mBEEF run on PtPd2Al in I4/mcm, tetragonal (remark: doubtful: it includes the strain energy of another functional's geometry) finished: formation enthalpy = -0.77 eV per atom
GGA-PBEsol run on TiV3Mo4Pd4 in I4mm, tetragonal finished: density of states N(E) averaged over approximately EF ± 0.4 eV = 0.815 states/eV per atom, Voigt–Reuss–Hill shear modulus = 81.21 GPa, polycrystalline Young's modulus (Hill) = 217.2 GPa, E_mix (ref. VMoPd and TiMoPd, both P4/nmm) = -4.465 meV per atom, Poisson's ratio (Voigt–Reuss–Hill average) = 0.337, vL (polycrystal) = 5.860 km s⁻¹
LDA run on MgYSc4Se8 in R3m, rhombohedral, neutral Sc vacancy (V_Sc) (4-fold site), 28-atom host supercell finished: density of states N(E) averaged over approximately EF ± 0.4 eV = 0.320 states/eV per atom
r²SCAN run on Ti2NbCN2 in I4mm, (110) surface, 6.4 Å film finished: surface energy = 1.56 J m⁻²
GGA-PBEsol run on Zr3Au2Zn4, (001) film, ~14 Å slab cut parallel to {10-11} of the hexagonal parent structure, with Cu occupying the outermost Zn sites finished: average nearest-neighbor distance = 2.648 angstrom, distance between the outermost atomic planes = 11.76 angstrom, distance from a substituted site to the nearest host atom in the film = 2.570 angstrom
r²SCAN+SOC run on A15 Ta3Au in Pm-3n, cubic, Ti-on-Au substitution (Ti_Au), sublattice concentration 1/8 (remark: doubtful: it includes the strain energy of another functional's geometry) finished: energy of substitution = -0.54 eV
MACE-MPA-0+D3(BJ) (machine-learned potential) run on zinc-blende ScN in F-43m finished: cell volume per atom = 14.4 A^3/atom [expt.: ScN (Fm-3m): volume 11.46 Å³/atom (diffraction)]
r²SCAN run on SrPd2Ga3 in P6/mmm, hexagonal, Zr-on-Sr substitution (Zr_Sr), 25% Zr-doped finished: density of states N(E) averaged over approximately EF ± 0.4 eV = 0.443 states/eV per atom
r²SCAN run on Mo12Ir2PtAl in Pmm2, neutral H interstitial, 32-atom cell finished: displacement d_max of the most displaced host atom = 0.136 angstrom
r²SCAN+D3(BJ) run on Sn2TiS4TeSe in Cm finished: formation enthalpy = -0.73 eV per atom
r²SCAN run on CaInClBr2 in Cmcm, orthorhombic, neutral Br vacancy (V_Br), 30-atom host supercell finished: net spin magnetic moment per cell = 1 μB, largest on-site spin moment = 0.140 μB
HSE06 run on Cd4ZnS4Te in I-4m2, (100) surface, 4.1 Å film finished: surface energy = 0.27 J m⁻²